Computed values

[HSE06 hybrid DFT] RaVS3 (Cmc21): calculated energy gap = 1.9 eV
[r2SCAN meta-GGA] Ti4TaC4 (C2/m), (201) surface plane: workfunction = 3.4 eV
[r2SCAN meta-GGA] scheelite ZrGeO4: enthalpy of formation = -2.8 eV per atom
[r²SCANh] Ag2HgGeTeS3 (P1): enthalpy of formation = -0.3 eV per atom
[r²SCAN+rVV10] Na3Cd4 (Immm), (110) surface plane: surface energy per unit area = 0.4 J m⁻²
[r2SCAN meta-GGA] Zn4OSe3 (P-43m), (221) surface: surface energy per unit area = 0.5 J m⁻²
[vdW-DF3-opt2] Sb3Te2 (P-3m1): enthalpy of formation = -0.1 eV per atom
[r²SCAN, harmonic] LaIr2Ge2 (P4/nmm): single-axis r.m.s. atomic displacement √⟨u²⟩ of Ge at T = 298 K (r2SCAN meta-GGA) = 0.0763 Å
[r²SCAN, from the Fermi surface] Li2CuIn (F-43m): average plasma frequency = 7.73 eV
[r2SCAN meta-GGA] Nd2IrAg (P21/m), (10-1) surface plane: surface energy per unit area = 0.9 J m⁻²
[r2SCAN meta-GGA] BaAg2Au4 (I4/mmm): mass density = 12.74 g/cm^3, formation energy ΔEcp relative to the most competing phases = 34 meV atom⁻¹, cohesive energy = 3.44 eV per atom, Fermi-level density of states = 0.35 per eV per atom
[phonons at Γ and the response to a field (r²SCAN+rVV10)] orthorhombic GeSe: static permittivity entered in the AMSET transport calculation = 19.1, effective polar-mode energy Epo = 26 meV
[Boltzmann equation in r²SCAN+U] Sr2VO(PO4)2 (Cc): relative contribution of phonon coherences to the lattice thermal conductivity at 300 K (BTE, r2SCAN+U) = 24.59 %, mean relative phonon linewidth at 300 K (BTE, r2SCAN+U) = 2.78 %
[r2SCAN meta-GGA] Ca3IrO6 (R-3): atomic volume = 14 Å³/atom
[r2SCAN meta-GGA] Sr3Cr2S6 (R-3c): enthalpy of formation = -1.8 eV per atom
[HSE06 hybrid DFT] In2Ga3As3S3 (Pmm2): HSE06 maximum zone-center phonon frequency without the non-analytical term correction = 380 cm^-1, maximum IR mode intensity calculated with HSE06 = 907 km/mol per formula unit, volume-normalised total infrared band strength at the HSE06 level = 11.31 km/mol per Å³, fraction of the total IR intensity in the strongest line (HSE06) = 29 %, wavenumber of the most intense infrared band calculated with HSE06 = 268 cm^-1
[r2SCAN meta-GGA] Bi2MgTe4 (R-3m): shear modulus = 14 GPa, modulus of elasticity in tension = 34 GPa
[r²SCAN+rVV10] Cr2F5 (C2/c): atomic volume = 12 Å³/atom; vs measured: volume = 12.85 Å³/atom (diffraction)
[revTPSS] CsCl-type ScRu: mass density = 7.56 g/cm^3, Fermi-level density of states = 0.85 per eV per atom; vs measured: density = 7.4 g/cm³ (B2)
[G0W0 with spin-orbit coupling] podlesnoite (BaCa2(CO3)2F2): calculated energy gap = 8.8 eV
[r2SCAN meta-GGA] NaMg4Ag5 (P4/mmm): highest zone-centre vibrational wavenumber excluding the longitudinal-optical (LO) shift = 240 cm^-1, min. optical phonon freq. = 43 cm^-1, frequency of Na vibrating in phase with its periodic images = 131.3 cm^-1
[Boltzmann equation in r²SCAN+rVV10] In2BiP (I-42d): proportion of κL due to wave-like phonon tunnelling at 300 K (Boltzmann equation, r2SCAN) = 1.29 %, mean relative phonon linewidth at 300 K (BTE, r2SCAN) = 0.83 %
[r2SCAN meta-GGA] K2NdAs5O15 (Cc), (11-1) surface plane (remark: may be polar): surface energy per unit area = 0.7 J m⁻²
[HSE06 hybrid DFT] Sr5Nb4O15 (P-3c1): calculated energy gap = 4.4 eV; vs measured: optical gap = 4.04 eV (at an unstated temperature, from the onset of diffuse reflectance, on a powder)